DFT results

1. AsGa2P (P-4m2, tetragonal), m/n superlattice, m = 2, n = 2: DFT-PBEsol mean lattice thermal conductivity at 300 K 31.78 W/(m K), lattice thermal conductivity across the c axis at 300 K 34.09 W/(m K), lattice thermal conductivity along the c axis at 300 K 27.17 W/(m K), mean lattice thermal conductivity at 300 K with a single isotope of each element 32.55 W/(m K); vs lab value: GaP0.5As0.5 (alloy, F-43m): thermal conductivity = 0.14 W/(cm K) (polycrystal, 273 K, Te-, Se- or Si-doped, n = 2-4e18 cm-3)
2. Ga3Mg2SiY6 (I4mm, tetragonal), (001) in-plane biaxial strain of -2.4%, no out-of-plane cell relaxation: DFT-r2SCAN lowest optical phonon at the zone centre (negative if imaginary) 84.20 cm⁻¹
3. CoMn2Sn (F-43m, cubic): DFT-PBEsol (remark: doubtful) net moment 0.75 μB/atom; vs lab value: saturation moment per atom = 0.745 μB (polycrystal, 5 K, SQUID)
4. SbNO (Cc), +1% biaxial strain in the (001) plane: DFT-PBEsol (remark: without LO-TO splitting) top optical phonon 844 cm-1
5. Rh (P63/mmc, hexagonal), (0001) biaxial strain, ε = -1%: DFT-HSE06 calculated band gap 0.00 eV; vs lab value: unstrained Rh (Fm-3m): band gap = 0 eV (a metal, no gap)
6. AuCsMgSe2 (P2/c, monoclinic): optB86b-vdW calculated smallest direct gap 2.147 eV
7. Sr5Ga (P4/mmm), on the lattice of Ca5Ga: DFT-PBEsol phonon-limited resistivity at 300 K 81.9 μΩ cm
8. AsNbSbTa (Pmm2, orthorhombic): DFT-HSE06 volume 19.0 Å³/atom
9. GaNaO4Zn2 (I-42m, tetragonal), (110) biaxial strain, ε = -1%: DFT (LDA) volume 11.7 Å³/atom
10. Rb3Na3As2 (R-3m): N12-SX (remark: doubtful) hole mass (harmonic mean over directions) 2.796 m_e
11. Ge3Si2Sn3 (P3m1, trigonal): DFT-HSE06 volume 26.4 Å³/atom
12. TiPt2Se6 (P-3m1), at 6 GPa: HSE06+D3(BJ) volume 18.4 Å³/atom
13. CdGeNa2Se2Te2 (C2, monoclinic): PET-OMAD-S (machine-learned potential) lowest optical phonon at the zone centre (negative if imaginary) 53.68 cm⁻¹
14. C3Ti2WZr3 (P3m1, trigonal): DFT-HSE06 volume 15.0 Å³/atom
15. AuPt (P-6m2, hexagonal): DFT-PBEsol (remark: doubtful: the cell is unstable against strain in DFT) elastic constant C11 124.1 GPa, elastic constant C12 155.1 GPa, elastic constant C13 127.0 GPa, elastic constant C33 370.0 GPa, elastic constant C44 40.76 GPa
16. Ag2Co3Cu (C2/m, monoclinic): PET-OMat-S (machine-learned potential) (remark: without LO-TO splitting) top optical phonon 237 cm-1
17. Na2LiSb (F-43m): DFT-PBEsol (remark: without LO-TO splitting) top optical phonon 250 cm-1
18. Ga2NbRh3 (P4/mmm, tetragonal): DFT-HSE06 lowest optical phonon at the zone centre (negative if imaginary) 97.07 cm⁻¹
19. Co6GaSi4Zn (P6/mmm, hexagonal): AM05 density of states within about 0.4 eV of the Fermi level 0.827 states/eV per atom, spin polarisation near the Fermi level -9.03 %, largest spin moment on one atom 0.354 μB
20. Al6CoIr2Ti3 (Cmmm, orthorhombic), at p = 10 GPa: PET-OMAD-S (machine-learned potential) (remark: without LO-TO splitting) top optical phonon 386 cm-1
21. F3PS (Pmn21, orthorhombic), at p = 0.5 GPa: HSE06+D3 lowest optical phonon at the zone centre (negative if imaginary) 44.41 cm⁻¹
22. Ta2Mo (P4/mmm): DFT-PBEsol volume 16.8 Å³/atom
23. BeTe (F-43m), +2.4% biaxial strain in the (110) plane: PET-OMAD-S (machine-learned potential) energy relative to the unstrained cell 10.22 meV/atom, mean in-plane stress, positive in tension 2.985 GPa
24. Ga2PdPtTi2 (P-6m2, hexagonal), at p = 12 GPa: DFT-PBEsol lowest optical phonon at the zone centre (negative if imaginary) 66.96 cm⁻¹
25. AlIn2P2Sb (P3m1, trigonal): MS-B86bl energy of formation -0.18 eV/atom
26. La2Nb3Ru4Ta (C222, orthorhombic): HSEsol+SOC density of states within about 0.2 eV of the Fermi level 0.614 states/eV per atom
27. BaCl6In2Pb (R3, rhombohedral), in the unit cell of SrIn2PbCl6: DFT-HSE06 (remark: without LO-TO splitting) top optical phonon 230 cm-1
28. MgHfCuZn (F-43m): DFT-PBEsol energy of formation -0.15 eV/atom
29. B4Ca2Pt2Rh3 (Fmmm, orthorhombic): SevenNet-0 (machine-learned potential) volume 14.3 Å³/atom
30. Zn4SeS3Br4 (P1): DFT-HSE06 calculated smallest direct gap 3.323 eV
31. orthorhombic Br3CsPb (Pnma, orthorhombic), -0.8% axial strain in the [001] direction: DFT-r2SCAN lowest optical phonon at the zone centre (negative if imaginary) 19.44 cm⁻¹, mean electronic relative permittivity 3.645, long-wavelength refractive index (mean over directions) 1.909
32. Ga2SSi (I-42d, tetragonal), -1% axial strain in the [100] direction: PET-OMat-S (machine-learned potential) energy relative to the unstrained cell 0.458 meV/atom, uniaxial stress, positive in tension -0.659 GPa